| Crystal | Space group | Case | Method | Remark | Result | experiment |
|---|---|---|---|---|---|---|
| Zr₆C₅ | C2/m | lattice fixed to that of Ti₆C₅ | GGA-PBEsol | - | electron-phonon coupling constant λ 0.220; mean free path of electrons at 300 K 16.64 nm | - |
| ZrTaGa | Imma | - | LDA | - | ΔHf -0.35 eV atom⁻¹ | - |
| A-type lanthanum oxide | - | applied [1-100]–[0001] shear of +1.8% | PET-MAD-S 1.6 (machine-learned potential) | - | strain energy 0.840 meV atom⁻¹; shearing stress 0.908 GPa | - |
| CuAl2-type AgIn₂ | - | (001) plane strained biaxially by -2% | PET-MAD-S 1.6 (machine-learned potential) | - | mean atomic volume 22.1 Å^3/atom | unstrained AgIn2 (I4/mcm): volume 22.17 Å³/atom (diffraction) |
| B2 AuMg | Pm-3m | +1.5% biaxial strain in the (001) plane | HSE | doubtful: the k-mesh, or the interpolation on it, may be too coarse | minimum optical phonon frequency ω_min at the Γ point (imaginary modes negative) 187.8 cm-1 | - |
| SnSi₃ | Imm2 | - | LDA | doubtful: it includes the strain energy of another functional's geometry | ΔHf 0.13 eV atom⁻¹ | - |
| K₂Ba₂BiSb | P-4m2 | SL with (m, n) = (1, 1) | r²SCAN | doubtful | harmonic average of the effective mass of holes over crystal directions 1.212 mₑ | - |
| Si₄C₃Ge | P-43m | under 16 GPa | TASK | - | DOS within ~0.2 eV of EF 0.128 states/eV per atom | - |
| RbAu₃Se₂ | P-3m1 | - | PET-MAD-S 1.6+D3(BJ) (machine-learned potential) | - | mean atomic volume 27.5 Å^3/atom | volume 28.17 Å³/atom (diffraction) |
| Mg₄SnSiO₈ | F-43m | - | GGA-PBEsol | - | bulk modulus 160 GPa | - |
| hexagonal Mn₃Ge | P6₃/mmc | (11-20) plane strained biaxially by +2.4% | PET-OMat-S (machine-learned potential) | without LO-TO splitting | highest optical phonon frequency at Γ 282 cm-1 | - |
| rock-salt NbC | Fm-3m | +2.25% uniaxial strain along [111], other dimensions held | HSE | without LO-TO splitting | highest optical phonon frequency at Γ 521 cm-1 | unstrained NbC (Fm-3m): zone-centre TO phonon 17 THz (zone-centre optical mode, TO and LO not distinguished) |